Computed values

According to HSE06@PBE, a (010) slab of M'-yttrium tantalate (P2/c, #13) (5.4 Å film) has an electron affinity (EA) of 2.26 eV.
According to DFT (LDA), a (111) slab of antifluorite magnesium stannide (Fm-3m, #225) (3.9 Å film) has an electron affinity (EA) of 3.65 eV.
According to revPBE+D3(BJ), a (11-20) slab of HgCdSSe (R3m, #160) (6.4 Å film) has an electron affinity (EA) of 4.32 eV.
At the DFT-PBE level, a (11-20) slab of LaLuO3 (lanthanum lutetium oxide) (P3m1, #156) (5.6 Å film) shows an electron affinity (EA) of 1.50 eV.
At the SCAN level, the (001) surface of rock-salt RbBr (Fm-3m) (6.8 Å film) shows an electron affinity (EA) of 1.09 eV.
At the DFT-PBE level, a (110)-cut slab of TiO2 (titanium dioxide) (about 13 Å thick, with Se for the outermost O) shows an electron affinity (EA) of 5.44 eV.
According to vdW-DF, the (11-20) surface of MgCdS2 (R3m) (8.1 Å film) has an electron affinity (EA) of 3.59 eV.
At the DFT-r2SCAN level, a sheet of GaSe (C2/m) (1 layer) shows an electron affinity (EA) of 3.46 eV. Measurements on GaSe (phase not stated) find an electron affinity of 3.35 eV.
At the HSE06@PBE level, a sheet of WS2 (P63/mmc) (5 layers) shows an electron affinity (EA) of 3.78 eV. Measurements on WS2 (R3m) find an electron affinity of 3.62 eV (film, 1 layer, inverse photoemission with UPS).
According to PBE+D3(BJ), a (111) slab of cubic rubidium selenide (18.4 Å film) has an electron affinity (EA) of 1.22 eV.
At the DFT-PBEsol level, a (100) slab of CuKS2 (Cmcm, #63) (8.1 Å film) shows an electron affinity (EA) of 4.41 eV.
According to DFT (LDA), a (110) slab of thortveitite (scandium disilicate) (C2/m, #12) (5.1 Å film) has an electron affinity (EA) of 3.76 eV.
At the HSE06@PBE level, a 2D slab of MoSSe (Cm, #8) (2 layers) (remark: doubtful) shows an electron affinity (EA) of 3.73 eV.
At the DFT-PBEsol level, a (11-20) slab of In2AsSb (P3m1, #156) (8.9 Å film) shows an electron affinity (EA) of 3.96 eV.
According to DFT-PBE, a (111) slab of Si (silicon) (18.8 Å film, hydrogen-capped) has an electron affinity (EA) of 3.91 eV.
At the DFT (LDA) level, a 2D slab of SnSSe (Pm, #6) (2 layers) (remark: doubtful) shows an electron affinity (EA) of 5.42 eV.